We ran DFT-LDA on S$_5$TaV (space group Pmm2) (at 9 GPa) and found that its maximum distance from V to its first-shell neighbors is 2.445 Å and its volume strain ε$_V$ is -7.418 %.

When spinel CdO$_4$Rh$_2$ is calculated with GGA-PBEsol (remark: without LO-TO splitting), the highest-frequency Γ mode without LO–TO splitting is 605 1/cm.

We ran GGA-PBEsol on AlCu$_6$Ga (space group Pmm2) (at 5 GPa) and found that its calculated E$_g$ is 0.00 eV.

We ran GGA-PBEsol on hcp Ag (space group P6$_3$/mmc) (+3% biaxial strain in the (0001) plane, other dimensions held) (remark: without LO-TO splitting) and found that its highest-frequency Γ mode without LO–TO splitting is 160 1/cm.

When FeMnTe$_2$ (space group P-3m1) is calculated with PET-OMat-S (machine-learned potential), the ΔH$_f$ is -0.03 eV atom⁻¹.

We ran SevenNet-l3i5 (machine-learned potential) on TaMo (space group Pm-3m) and found that its ΔH$_f$ is -0.24 eV atom⁻¹.

We ran PET-OMat-S (machine-learned potential) on V6PN2 (space group P-31c) and found that its average volume per atom is 11.8 Å^3/atom.

When Fe$_3$Sn (space group P6$_3$/mmc) (spins alternating (0001) planes) is calculated with BLYP, the magnetic moment per atom is 0.00 μ_B/atom. In the lab, Fe3Sn (P63/mmc) shows a saturation moment per atom of 1.7 μB (single crystal, 2 K, SQUID magnetometry).

We ran HSE06@PBE on CdTe$_2$Zn (space group P3m1) and found that its calculated E$_g$ (direct) is 1.458 eV.

We ran MACE-MPA-0+D3(BJ) (machine-learned potential) on Ba$_3$O$_7$Sn$_2$ (space group I4/mmm) and found that its VRH shear modulus G is 63.82 GPa, its Young's modulus E in the Hill approximation is 162.2 GPa, its Poisson's ratio (Hill) is 0.271, its longitudinal sound speed in the polycrystalline material is 5.502 km s⁻¹, its isotropic aggregate V$_S$ is 3.085 km s⁻¹ and its θ$_D$ from elastic constants is 408.1 K.

We ran r2SCAN+SOC on AuSi$_4$ (space group Ccce) (at 2.5 GPa) and found that its calculated E$_g$ is 0.00 eV.

When AuLaO$_2$ (space group R-3m) is calculated with GGA-PBEsol (remark: without LO-TO splitting), the highest-frequency Γ mode without LO–TO splitting is 636 1/cm.